Na3BiO4 in P2/c | SevenNet-0 (machine-learned potential) | formation energy: -1.41 eV/atom; vs measured: formation enthalpy -291 kcal/mol (298 K)
YbAl2Ge2 in P-3m1, (0001) facet, 13.5 Å film | r²SCAN (remark: doubtful) | distance between the film's outermost nuclei: 11.56 Å
Cu2Ni2Zn4SiGe in P2/m | r²SCAN | formation energy: -0.16 eV/atom
YbPtSb in F-43m, (110) surface, 9.2 Å film | HSE | computed band gap: 0.00 eV
Tl3AsSeS2 in Cm | r²SCAN | density: 6.904 g/cm³ | mean distance to the nearest neighbour: 2.609 Å | lattice constant a: 7.209 Å | lattice constant b: 10.28 Å | lattice constant c: 6.085 Å | β of the conventional cell: 117.5 °
AlGa3Sn4Te4 in Pm | HSE06+D3(BJ) | formation energy: -0.19 eV/atom
EuFe2Si2 in I4/mmm, Fe-site Ru (Ru_{Fe}), 1 in 10 | GGA-PBEsol (remark: doubtful) | density of states within about 0.4 eV of the Fermi level: 1.862 states/eV per atom | spin polarisation near the Fermi level: 68.61 % | net spin moment of the cell: 29.33 μB | largest spin moment on one atom: 6.590 μB
Sc5GeS5, slab cut parallel to the (100) plane, about 11 Å thick (on the ordered crystal's own axes), with Y for the outermost Sc | DFT-LDA | density of states within about 0.2 eV of the Fermi level: 0.281 states/eV per atom
WMo2O6 in P4_2/mnm, (100) facet, 9.8 Å film | GAM | density of states within about 0.2 eV of the Fermi level: 0.380 states/eV per atom
chalcopyrite magnesium silicon arsenide, Mg-site Hf (Hf_{Mg}), 1 in 10 | r²SCAN | lattice constant a: 5.916 Å | lattice constant c: 10.76 Å | mean distance from the doped site to its 4 nearest neighbours: 2.616 Å | change in volume per atom: 0.629 %
TiBi2 in Fddd, (010) facet, 5.1 Å film | r²SCAN+D3(BJ)-ATM | computed band gap: 0.00 eV
NaNpCO5 in Pmn21 | HSE | computed band gap: 3.95 eV
ZrGa2Al in I-4m2, (100) surface, 7.7 Å film | GGA-PBEsol | work function: 4.33 eV
α-ZrNCl in Pmmn | evGW0@PBEsol | computed smallest direct gap: 3.129 eV; vs measured: ZrNCl (R-3m): smallest direct gap 3.4 eV (at an unstated temperature, by optical absorption)
FeCo4Pt in P6/mmm, (10-10) facet, 13.8 Å film | HSE (remark: doubtful: it includes the strain energy of another functional's geometry) | surface energy: 1.81 J/m2
La2AlGa in Cmcm | r²SCAN | density: 6.020 g/cm³ | mean distance to the nearest neighbour: 2.975 Å | lattice constant a: 9.309 Å | lattice constant b: 7.756 Å | lattice constant c: 5.724 Å | mean distance from Al to its 2 nearest neighbours: 2.758 Å